Calculated properties

AlIn2N2P (#119)
functional: SevenNet-0 (machine-learned potential)
remark: doubtful: it relaxed to a cell whose proportions differ from the given one's by over 8%; without LO-TO splitting
ω_max(Γ): 559 cm^-1

rock-salt sodium fluoride (#225), -2% uniaxial strain parallel to [110]
functional: PBE+D3
V/N: 12.5 A^3/atom
experimental value: unstrained NaF (Fm-3m): volume 12.49 Å³/atom (341 K, diffraction)

Mg4Ag4Sb3As (#215)
functional: PET-OMAD-S (machine-learned potential)
isotropic aggregate V_S: 1.366 km s⁻¹
Debye temperature derived from elastic moduli: 164.9 K

Ga2AlN3 (#119)
functional: PET-OMAD-S (machine-learned potential)
bulk modulus B: 185 GPa

fcc aluminum
functional: r2SCAN
ρ(300 K): 2.1 uOhm cm
experimental value: resistivity 2.6 μΩ cm (fcc, 273 K)

Ag3Sn (#221)
functional: PET-OMAD-S (machine-learned potential)
Voigt–Reuss–Hill shear modulus: 22.99 GPa
isotropic Young's modulus in the Voigt–Reuss–Hill (VRH) scheme: 64.45 GPa
C11: 131.4 GPa
C12: 98.08 GPa
C44: 28.50 GPa
Poisson's ratio ν_H in the Hill approximation: 0.402
experimental value: Ag3Sn (Pmmn): Young's modulus 75 GPa (nanoindentation)

B3 beryllium selenide, -1.5% (001) biaxial strain
functional: HSE06@PBE
theoretical VBM–CBM gap: 3.28 eV
experimental value: unstrained BeSe (F-43m): band gap 4.2 eV

CsK2La3S6 (#12)
functional: PBEsol
remark: doubtful
conduction-band effective mass: 0.64 m_0

In3AlP4 (P3m1)
functional: PBEsol
remark: without LO-TO splitting
ω_max(Γ): 423 cm^-1

rock-salt barium telluride, -1% (110) biaxial strain
functional: GW (G₀W₀@PBE)
theoretical direct band gap: 2.797 eV

zinc-blende aluminum arsenide, +1.6% uniaxial strain parallel to [001]
functional: PBE+D3
V/N: 23.2 A^3/atom
experimental value: unstrained AlAs (F-43m): volume 22.67 Å³/atom (diffraction)

anti-CdI2-type tantalum hemicarbide, -2.4% (0001) biaxial strain
functional: WC
density of states N(E) averaged over approximately E_F ± 0.2 eV: 0.223 states/eV per atom

RuCoSi (#216)
functional: vdW-DF-cx
magnetization M: 0.47 μB per atom

beta-cristobalite silica (#122), at 4 gigapascals
functional: PBEsol
V/N: 13.0 A^3/atom
experimental value: SiO2 (P3221) at ambient pressure: volume 12.55 Å³/atom (diffraction)

TiAlRu2 (#123)
functional: PBEsol
remark: without LO-TO splitting
ω_max(Γ): 369 cm^-1

hexagonal close-packed lutetium
functional: PBEsol
V/N: 27.5 A^3/atom
experimental value: volume 29.69 Å³/atom (diffraction)